First-principles data

[r2SCAN+rVV10] carbon dioxide (CO2) (Cmce): bulk elastic modulus = 12 GPa [experiment: CO2 (Pa-3): bulk modulus 8 GPa (from measured speeds of sound)]
[GGA-PBEsol] Zr2HfO (C2), 12 GPa: density of states within about 0.2 eV of the Fermi energy = 0.591 states/eV per atom
[r²SCAN] GaAu2RhSc4 (R-3m), 3 GPa: unit cell dimension a = 4.693 Å, length of lattice vector c = 22.88 Å, ρ_calc = 8.521 g/cc, mean NN distance = 2.808 Å, shortest Au–X distance (X in the first shell) = 2.804 Å, longest Au bond length in the first coordination shell = 3.384 Å
[GGA-PBEsol] Co2NbTa (P2_1/m): volume = 13.9 Å^3/atom
[PET-MAD-S 1.6 (machine-learned potential)] lithium hexafluorostannate (Li2SnF6) (R3), lattice parameters set to Li2PbF6 values: G_VRH = 18.98 GPa, polycrystalline Young's modulus (Hill) = 46.24 GPa, elastic modulus C11 = 63.30 GPa, elastic modulus C12 = 16.69 GPa, elastic modulus C13 = 10.49 GPa, elastic modulus C33 = 47.69 GPa
[MACE-MPA-0 (machine-learned potential)] Fe4ScSrGe4 (C2/m) (remark: without LO-TO splitting): top zone-centre optical mode = 218 cm^-1
[GGA-PBEsol] yttrium dicarbide (YC2) (C2/c): elastic Debye temperature θD = 451.3 K
[rVV10] C4H12Cl2PtS2 (P2_1/c): calculated Eg = 2.29 eV
[HSE] AlInSe2 (I-42d), 1 GPa: volume = 27.0 Å^3/atom
[r²SCAN] cubic double perovskite barium zinc tungstate: calculated Eg = 3.40 eV
[GGA-PBEsol] Bi2SnMg (I-42d): E_form = 0.03 eV/atom
[GGA-PBEsol] InVF3 (Pm-3m): net magnetic moment μ = 0.00 μ_B/atom